{"formula": "tetragonal MgZnSe2 (magnesium zinc selenide)", "sg": "P4/mmm, No. 123", "xc": "r2SCAN meta-GGA", "ΔH_f [eV/atom]": -1.0}
{"formula": "pyrochlore Lu2Pt2O7", "case": "-3.6% biaxial strain in the (111) plane", "xc": "DFT (PBEsol)", "energy at which optical absorption first reaches 10 per micrometre [eV]": 2.833, "optical constant n at 589 nm": 3.099, "absorption index k at 589 nm": 0.102, "optical constant n at 193 nm": 2.100, "absorption index k at 193 nm": 1.380}
{"formula": "cubic Cu3NiTe4 (copper nickel telluride)", "sg": "P-43m, No. 215", "xc": "r2SCAN meta-GGA", "atomic volume [Å3/atom]": 24}
{"formula": "CuAu-ordered copper indium disulfide", "sg": "P-4m2, No. 115", "case": "-0.5% uniaxial strain along [110]", "xc": "r2SCAN meta-GGA", "atomic volume [Å3/atom]": 21, "experiment": "unstrained CuInS2 (I-42d): volume = 21.20 Å³/atom (diffraction)"}
{"formula": "monoclinic BaHfSb2O8", "sg": "C2/m, No. 12", "case": "+0.75% biaxial strain in the (001) plane", "xc": "DFT (PBEsol)", "CBM effective mass [m_0]": 0.45}
{"formula": "orthorhombic Ta-Nb-Cr-Co compound TaNbCr2Co2", "sg": "Imm2, No. 44", "xc": "PET-OMat-S (machine-learned potential)", "bulk modulus [GPa]": 210}
{"formula": "B1 yttrium mononitride", "case": "-0.75% uniaxial strain along [001]", "xc": "GW (G0W0 from HSE06)", "calculated band gap [eV]": 1.1, "experiment": "unstrained YN (Fm-3m): band gap = 1.5 eV"}
{"formula": "triclinic C14H14B2N2O12Pt", "sg": "P-1, No. 2", "xc": "r²SCAN+D3(BJ)", "lowest zone-center optical phonon frequency (negative if imaginary) [cm⁻¹]": 37.38}